Calculated properties

| crystal | space group | system | theory | remark | result | measured |
|---|---|---|---|---|---|---|
| BiGeSeTe$_{2}$ | C2, No. 5 | (001) plane strained biaxially by +1% | PET-OMat-S+D3(BJ) (machine-learned potential) | without LO-TO splitting | highest Γ-point phonon frequency 286 cm^-1 | - |
| AgAlS$_{2}$ (silver aluminium sulfide) | P3m1, No. 156 | (0001) plane strained biaxially by -3% | HSE06 | - | theoretical E$_{g}$^dir 2.633 eV | unstrained AgAlS2 (I-42d): band gap = 3.13 eV (single crystal, room-temperature gap) |
| Ag$_{3}$Cs$_{3}$P$_{2}$ | R$\bar{3}$m, No. 166 | - | r²SCAN | - | cell volume per atom 32 Å3/atom | - |
| Pd$_{2}$PtSc | P4/mmm, No. 123 | - | MACE-MPA-0 (machine-learned potential) | - | bulk modulus K 154 GPa | - |
| AlGaScZn | Pmmm, No. 47 | - | HSE06 | - | frequency of the lowest Γ-point optical mode (negative values denote imaginary frequencies) 126.9 cm^-1 | - |
| rock-salt barium oxide | Fm$\bar{3}$m, No. 225 | - | PBEsol+D3(BJ) | - | theoretical E$_{g}$^dir 1.860 eV | smallest direct gap = 3.98 eV (NaCl type, single crystal, 2 K, direct gap at X point) |
| InP | I4/m | - | GGA-PBEsol | - | cell volume per atom 21 Å3/atom | InP (F-43m): volume = 25.41 Å³/atom (diffraction) |
| SrInClBr2 | P21/m | -2.4% biaxial strain in the (001) plane | HSE06 | - | theoretical E$_{g}$^dir 3.659 eV | - |
| Al$_{3}$As$_{4}$In$_{3}$Sb$_{2}$ | P3m1, No. 156 | -3% equibiaxial strain in (11$\bar{2}$0), other strain components zero | HSE06 | - | theoretical bandgap energy 1.1 eV | - |
| 9R-barium ruthenate | - | [11$\bar{2}$0] axis strained by -3.6%, remaining dimensions unchanged | r²SCAN | - | average nearest-neighbor distance 2.134 Å; min. Ru–1NN distance 1.945 Å; largest Ru–ligand distance in the first coordination shell 2.005 Å | - |
| Cs2PbBr2ClI | I4mm | - | PET-OMAD-S (machine-learned potential) | - | formation energy from the elements -1.5 eV per atom | - |
| ordered Hf$_{0.5}$Ti$_{0.5}$Ge | R$\bar{3}$m, No. 166 | - | PET-MAD-S 1.6 (machine-learned potential) | - | G$_{H}$ 58.81 GPa; Hill Young's modulus E$_{H}$ 151.0 GPa; c$_{11}$ 194.4 GPa; c$_{12}$ 57.00 GPa; c$_{13}$ 97.79 GPa; c$_{33}$ 153.2 GPa | - |